DFT results

1. BiIn2SbTe6 (Pm): TM (remark: doubtful: it includes the strain energy of another functional's geometry) formation enthalpy -0.2 eV/atom
2. SrCaPt3Zn (R3m): HSE06 lowest ω_opt(Γ) (< 0 if imaginary) 81.18 cm^-1
3. PbGe8Si3 (P3m1): SOGGA lowest ω_opt(Γ) (< 0 if imaginary) 20.39 cm^-1
4. Li2InAlSe2S2 (C2): PBEsol V/N 23 Å³ per atom
5. LaZn4 (I4/mmm): r²SCAN formation enthalpy -0.3 eV/atom [experiment: LaZn4 (Cmcm): formation enthalpy = -162 kJ/mol (give or take 0.031, at 298 K, by solution calorimetry in tin)]
6. MgScTa (P3m1): PBEsol elastic Debye temperature θ_D 290.8 K
7. BeZn4Se2Te3 (Cm): r²SCAN formation enthalpy -0.6 eV/atom
8. ScMo5 (C2/m), +0.75% biaxial strain in the (001) plane: PBEsol V/N 16 Å³ per atom
9. KRb2Cu3P2 (R-3m): r²SCAN+rVV10 formation enthalpy -0.4 eV/atom
10. CaRuPdIn (F-43m): HSE06 average DOS within approximately ±0.2 eV of the Fermi level 0.461 states/eV per atom, average v_F 5.965 10⁵ m/s, shear modulus (VRH average) 50.72 GPa, Young's modulus (Voigt–Reuss–Hill average) 131.6 GPa, elastic constant C11 163.9 GPa, elastic constant C12 80.64 GPa
11. WNb (P2_1/m): SCAN+rVV10 average DOS within approximately ±0.2 eV of the Fermi level 0.629 states/eV per atom, average v_F 6.484 10⁵ m/s
12. AgPbBr3 (Pm), +2.4% biaxial strain in the (001) plane, other dimensions held: HSE06 calculated E_g (direct) 3.361 eV
13. SrGeNb2O8 (C2/m), -1% biaxial strain in the (001) plane: HSE06 cell length a 8.790 Å, b-axis lattice constant 5.717 Å, cell parameter along the c axis 7.204 Å, calculated density 4.349 g/cm³, average nearest-neighbor distance ⟨d_NN⟩ 1.887 Å, d_min(Ge–first shell) 1.844 Å
14. MgHgO2 (R-3m), at 8 GPa: r²SCAN (remark: without LO-TO splitting) highest Γ-point phonon frequency 721 cm^-1
15. TiO2 (Ibam): PBEsol formation enthalpy -3.0 eV/atom [experiment: TiO2 (rutile, P42/mnm): formation enthalpy = -944.6 kJ/mol (298 K)]
16. BaMgGa3 (I-4m2): HSE06 (remark: without LO-TO splitting) highest Γ-point phonon frequency 228 cm^-1
17. Mg6Cu2AuBi3 (Immm): BEEF-vdW formation enthalpy -0.1 eV/atom
18. Hf3Zn2CdGa6 (C2/m): PBEsol longitudinal wave speed c_L in a polycrystal 4.432 km s⁻¹, polycrystalline shear wave velocity 2.525 km s⁻¹, elastic Debye temperature θ_D 328.1 K
19. Al2Rh (Pmmm): HSE12s V/N 14 Å³ per atom
20. Mg8SeSTe6 (Pm): r²SCAN formation enthalpy -1.2 eV/atom
21. Zr3RuZn2 (P4/mmm): HSEsol lowest ω_opt(Γ) (< 0 if imaginary) 86.80 cm^-1
22. Ta2W2Ag (I4/mmm): optB86b-vdW formation enthalpy 0.2 eV/atom
23. HfTi4S4Se6 (P3m1): r²SCAN+D3(BJ) cell length a 3.531 Å, cell parameter along the c axis 29.69 Å, calculated density 5.036 g/cm³, average nearest-neighbor distance ⟨d_NN⟩ 2.511 Å, d_min(Se–first shell) 2.545 Å, longest Se bond length in the first coordination shell 2.624 Å
24. PdAu3 (I4/mmm): PBEsol electron-phonon resistivity at 300 K 2 uOhm cm
25. Zr2VC3 (I4/mmm): PET-OMat-S (machine-learned potential) formation enthalpy -0.6 eV/atom
26. In2CdF4 (I4/mmm), +1.2% biaxial strain in the (001) plane: rVV10 lowest ω_opt(Γ) (< 0 if imaginary) 53.98 cm^-1
27. PbGeTeO6 (P312): r²SCAN low-frequency dielectric constant 17 [experiment: static permittivity = 21 (trigonal layered, ordered Ge/Te octahedra, ceramic, along c, 300 K, dielectric measurement)]
28. EuLiSF (P4/nmm): HSE12s elastic constant C44 36.72 GPa, maximum site-projected spin moment 6.888 Bohr magnetons, Poisson's ratio (Hill) 0.240, longitudinal wave speed c_L in a polycrystal 4.477 km s⁻¹, polycrystalline shear wave velocity 2.619 km s⁻¹, elastic Debye temperature θ_D 333.8 K
29. Ga5NSb4 (Cm): r²SCAN calculated density 5.770 g/cm³, average nearest-neighbor distance ⟨d_NN⟩ 2.381 Å, cell length a 13.55 Å, b-axis lattice constant 4.149 Å, cell parameter along the c axis 10.07 Å, lattice parameter β (conventional cell) 120.2 °
30. HfNiRhIn (F-43m), on the lattice of HfRuRhIn: PBEsol magnetic moment per atom 0.0 μ_B/atom
31. W3NbGeSi7 (P4mm): PET-MAD-S 1.6 (machine-learned potential) lowest ω_opt(Γ) (< 0 if imaginary) 85.30 cm^-1
32. Mg2CdZnS4 (R3m): PBEsol (remark: doubtful) mean electronic dielectric constant ε_∞ 7.399, mean long-wavelength refractive index 2.720